1. monoclinic W₃MoS₄O₄ (No. 6): r2SCAN+D3(BJ) (remark: without LO-TO splitting) highest zone-center phonon frequency 643 cm⁻¹
2. trigonal tantalum tungsten molybdenum nitride (Ta₂WMoN₄) (No. 156): r2SCAN lattice constant a 2.878 Å, lattice constant c 11.58 Å, density 13.94 g/cm³, mean distance to the nearest neighbour 2.188 Å
3. Na4HCl2Br (P2/m): r2SCAN density 2.317 g/cm³, mean distance to the nearest neighbour 2.743 Å, lattice constant a 6.835 Å, lattice constant b 3.961 Å, lattice constant c 6.837 Å, β of the conventional cell 109.3 °
4. zinc blende mercury sulfide, -0.5% [001] uniaxial strain: HSEsol computed band gap 0.33 eV [experiment: HgS (F-43m): optical gap 0.54 eV (film, absorption edge from transmission and reflection)]